DFT results

Formula; Space group; Case; Theory; Remark; Result; experiment
In4NPAs2; I-4; -; MACE-MPA-0+D3(BJ) (machine-learned potential); -; mean atomic volume 23.8 Å³/atom; -
scandium tantalate; P-4m2; -; DFT (LDA); doubtful; "average nearest-neighbour interatomic distance 1.994 Å; distance from tantalum to the closest atom in its first coordination shell 1.959 Å; longest Ta–neighbour distance in the first coordination sphere 1.959 Å"; -
TiSO5; Pnma; -; DFT-r2SCAN; -; theoretical minimum vertical band gap 2.598 eV; -
AlGa5Se6; -; sheet, under an in-plane biaxial strain of +0.75%; DFT-PBE; -; "average nearest-neighbour interatomic distance 2.482 Å; distance between the outermost atomic planes 4.822 Å; distance from gallium to the closest atom in its first coordination shell 2.481 Å; longest Ga–neighbour distance in the first coordination sphere 2.530 Å"; -
δ-WN; P-6m2; -; DFT-PBEsol; -; incompressibility 409 GPa; bulk modulus 342 GPa (powder, hydrostatic volume compression)
Fe2Co2Pd3Ni; P2/m; +1.6% biaxial strain in the (001) plane; PW91; -; mean atomic volume 13.3 Å³/atom; -
HgSiSe3; Cm; at 1.5 GPa; rVV10; -; average DOS within approximately ±0.2 eV of the Fermi level 0.079 states/eV per atom; -
2H-tungsten diselenide; P6_3/mmc; -1.5% uniaxial deformation along [0001]; GW (G₀W₀@PBE); -; theoretical band gap 1.14 eV; WSe2 (P63/mmc): band gap 1.2 eV (n-type)
GeBiGaSe4; I-4m2; -; PET-OMat-S (machine-learned potential); -; E_form -0.19 eV/atom; -
WNb2; P-3m1; -; DFT-PBE; -; mean atomic volume 17.3 Å³/atom; -
perovskite Ti3AlN; -; +0.75% equibiaxial strain in (001); DFT-PBEsol; -; mean atomic volume 13.8 Å³/atom; -
ruthenium diselenide; P-3m1; -; DFT (LDA); -; mean atomic volume 18.2 Å³/atom; RuSe2 (Pa-3): volume 17.41 Å³/atom (diffraction)
HfZrTi2W8; P3m1; -; DFT-r2SCAN; -; average DOS within approximately ±0.4 eV of the Fermi level 0.507 states/eV per atom; -
CsCl-type nickel monoaluminide; -; -1% uniaxial deformation along [111]; EAM (force field); -; "strain energy per atom 1.072 meV per atom; uniaxial stress (tension positive) -3.070 GPa"; -
sulfur; Pm-3m; -; PET-OMat-S (machine-learned potential); -; "GH 23.62 GPa; modulus of elasticity (Hill average) 65.17 GPa; c11 136.4 GPa; c12 67.18 GPa; c44 18.21 GPa; Poisson's ratio (Hill) 0.380"; "S (Fddd): Young's modulus 19.5 GPa; S (amorphous, glassy): Poisson's ratio 0.379 (273 K); S (orthorhombic, Fddd): shear modulus 5.3 GPa (single crystal, 298 K, isotropic aggregate value)"
YSi2TaO8; I-4m2; -; HSE06@PBE; -; theoretical band gap 5.49 eV; -